Simulation summary

[DFT (PBEsol)] IrRu (space group R-3m), (11-20) surface plane, thickness t = 9.5 Å: work function = 4.9 eV
[DFT (PBEsol)] IrPtGe2 (space group Pmc21), (010) surface, 18.8 Å film: work function = 4.9 eV
[rev-vdW-DF2] C (space group R-3m), sheet, 2 layers (remark: doubtful): work function = 4.4 eV; vs experimental value: C (P63/mmc): work function = 4.8 eV (film, 7 layers, Kelvin probe force microscopy in ultra-high vacuum)
[DFT-LDA] CuAl2-type NiTa2, (101) surface plane, thickness t = 7.5 Å: work function = 4.6 eV
[PW91] Pd (space group Fm-3m), (111) surface, 4.5 Å film: work function = 5.3 eV; vs experimental value: work function = 5.9 eV ((111) face)
[DFT (PBE)] tantalum mononitride, (10-10)-oriented film, ≈8 Å thick, Ta → Hf substitution at the outermost Ta sites: work function = 3.8 eV
[WC] D022 VPd3 (space group I4/mmm), (100) surface, 3.8 Å film: work function = 4.7 eV
[SCAN] L12-ordered Au3Cu, (111) surface plane, thickness t = 9.2 Å: work function = 5.1 eV